DFT results

DFT (PBEsol) gives VCo2Ga (space group Pm-3m) a density of states within about 0.4 eV of the Fermi level of 0.918 states/eV per atom, a spin polarisation near the Fermi level of 32.89 % and a largest spin moment on one atom of 0.817 μB.
DFT (PBEsol) predicts that Cs2UO4 (space group I4/mmm) has a volume of 20 Å³/atom.
N12-SX gives AuBiO2 (space group P63/mmc) an onset of strong absorption (10 per μm) of 3.431 eV, a reflectance at 589 nm of 18.57 %, a refractive index at 589 nm of 2.514, an extinction coefficient at 589 nm of 0.000, a refractive index at 193 nm of 2.375 and an extinction coefficient at 193 nm of 1.792.
r²SCAN+rVV10 predicts that ordered PtSe1.2Te0.8 (space group P-3m1) has a density of states within about 0.4 eV of the Fermi level of 0.337 states/eV per atom, a shear modulus (Hill average) of 31.95 GPa, a Young's modulus (Hill average) of 79.44 GPa, an elastic constant C11 of 174.9 GPa, an elastic constant C12 of 58.90 GPa and an elastic constant C13 of 36.40 GPa.
PBEsol+D3 gives C6H6N2O2 (space group Pna21) (under 4 GPa pressure) a calculated band gap of 2.6 eV.
SevenNet-l3i5 (machine-learned potential) gives Ti3Co4 (space group I4/mmm) (remark: doubtful: it relaxed to a cell whose proportions differ from the given one's by over 8%) a bulk modulus of 225 GPa.
r²SCAN+rVV10 gives PbTl2Se2O8 (space group R-3m) a calculated band gap of 3.9 eV.
r²SCAN+rVV10 predicts that C22Br14 (space group C2/m) has a volume of 20 Å³/atom.
LAK gives Al4CO4 (space group Cmc21) ((001)-plane biaxial strain: +1%) (remark: doubtful) a hole mass (harmonic mean over directions) of 5.718 m_e.
DFT (PBEsol) gives CrPt2Ga (space group P4/mmm) a net magnetic moment of 0.0 μB/atom.
r²SCAN+D3(BJ) gives C8O4S2 (space group Pnnm) (remark: doubtful) a volume of 14 Å³/atom. When C8O4S2 (Pca21) is measured, the volume is 14.67 Å³/atom (diffraction).
r²SCAN+D3(BJ) gives t-Se (uniaxial strain ε = +1.5% along [11-20]) a mean electron effective mass of 0.23 m_e.
HSE06 hybrid DFT predicts that K2TaNbO6 (space group Cm) (+2% [001] uniaxial strain, lateral dimensions fixed) has a mean electron effective mass of 0.63 m_e.
DFT-LDA predicts that MoPt3Co2 (space group P-6m2) has a density of states within about 0.2 eV of the Fermi level of 1.173 states/eV per atom, a spin polarisation near the Fermi level of -32.01 % and a largest spin moment on one atom of 1.814 μB.
DFT (PBEsol) predicts that CsMg2Cu2As3 (space group Pmmm) (under 1.5 GPa pressure) has a calculated band gap of 0.0 eV.
HSE06 hybrid DFT gives MnCo4In3 (space group R-3m) (+1.5% biaxial strain in the (0001) plane) a calculated band gap of 0.0 eV.
DFT (PBEsol) predicts that ordered RuSi0.75Ge0.25 (space group R3) (uniaxial strain ε = +2.4% along [1-100]) has an energy relative to the unstrained cell of 6.122 meV/atom and a uniaxial stress, positive in tension of 6.170 GPa.
PET-MAD-S 1.6 (machine-learned potential) predicts that TaNb4W5 (space group P4/mmm) has an elastic constant C44 of 59.76 GPa, a Poisson's ratio (Hill average) of 0.344, a longitudinal speed of sound in a polycrystal of 4.114 km/s, a transverse speed of sound in a polycrystal of 2.007 km/s and an elastic Debye temperature of 261.1 K.
r2SCAN meta-GGA gives V5S4 (space group I4/m) (under biaxial strain of +2.4% in the (100) plane, other dimensions fixed) (remark: doubtful) an energy relative to the unstrained cell of 15.02 meV/atom.
GLLB-SC gives Pb5SnS3Te3 (space group P3m1) (uniaxial strain ε = +1.2% along [0001]) a hole mass (harmonic mean over directions) of 0.210 m_e.
BLYP predicts that BaLuCuS2Se (space group Cmcm) (with the lattice vectors of BaLaCuS2Se) has a calculated smallest direct gap of 1.262 eV.
OFR2 predicts that MoMnNi2 (space group I4/mmm) (remark: doubtful: it includes the strain energy of another functional's geometry) has a formation energy of 0.0 eV/atom.
LDA (VWN) predicts that CrB (space group Cmcm) has a density of states within about 0.2 eV of the Fermi level of 0.673 states/eV per atom and a mean Fermi velocity of 3.394 10⁵ m/s.
BEEF-vdW predicts that Mn4AuSn5 (space group P4/mmm) has a net magnetic moment of 1.1 μB/atom.
HSE06 hybrid DFT predicts that Hg2ZnTe3 (space group P-3m1) has a formation energy of -0.1 eV/atom.
N12 predicts that In3Al2Sb2As3 (space group Imm2) ((010)-plane biaxial strain: +1%) has an energy relative to the unstrained cell of 1.827 meV/atom and a mean in-plane stress, positive in tension of 1.073 GPa.
LAK gives wolframite InTaO4 (space group P2/c) (remark: doubtful) a hole mass (harmonic mean over directions) of 2.086 m_e.
evGW0@PBEsol gives PbN3I (space group P21/m) a calculated band gap of 3.3 eV.
AM05 gives Rb4MoS4 (space group P-43m) a largest spin moment on one atom of 1.383 μB.
HSE06 hybrid DFT predicts that CsScMnBr6 (space group P312) has a net magnetic moment of 0.6 μB/atom.
r2SCAN meta-GGA gives In3BN2P2 (space group P3m1) ((0001)-plane biaxial strain: -1.2%) a lattice constant a of 3.548 Å, a lattice constant c of 12.30 Å, a density of 5.513 g/cm³, a mean distance to the nearest neighbour of 2.039 Å, a shortest distance from In to its first shell of neighbours of 2.125 Å and a longest distance from In to its first shell of neighbours of 2.189 Å.
r2SCAN meta-GGA predicts that Hf2BiAs (space group R-3m) has a formation energy of -0.6 eV/atom.